First-principles data

CrCl2 (Pnnm)
functional: HSEsol
lattice constant a: 6.009 Å
lattice constant b: 6.642 Å
lattice constant c: 3.428 Å
measured: a = 5.974, b = 6.624, c = 3.488 Å (diffraction, on the paper's own axes)

cubic potassium trifluorocobaltate(II)
functional: RPBE
highest phonon at Γ with LO-TO splitting: 419 cm⁻¹